compound	symmetry	functional	volume per atom [A^3/atom]	experiment
calcite-type CdCO₃	-	vdW-DF2	12.4	volume = 11.39 Å³/atom (diffraction)
Cs₂ZnGe₃Te₈	P2₁2₁2₁	optB88-vdW	36.7	volume = 35.86 Å³/atom (293 K, diffraction)
CsCl-type PdIn	-	revTPSS	17.0	-
bcc K	-	AM05	74.1	volume = 75.62 Å³/atom (diffraction)
NaCl-type BaS	-	DFT (PBE)	33.2	volume = 32.58 Å³/atom (diffraction)
Ag₂Nb(S₂)(P₂S₆)	Pnma	revPBE	23.6	volume = 20.92 Å³/atom (diffraction)
CsOH	Cmc2₁	MS2	18.6	-
pseudowollastonite-type SrSiO₃	-	PBE+D3	14.9	volume = 14.87 Å³/atom (293 K, diffraction)
Ag2In2GeSe6	Cc	LAK	28.7	volume = 25.76 Å³/atom (diffraction)
Cd₂SnO₄	Pbam	rVV10	13.3	volume = 12.51 Å³/atom (diffraction)
SrGa₂S₄	Fddd	r²SCAN+rVV10	23.2	-
Ca2CuO3	Immm	vdW-DF-cx	12.3	volume = 12.56 Å³/atom (diffraction)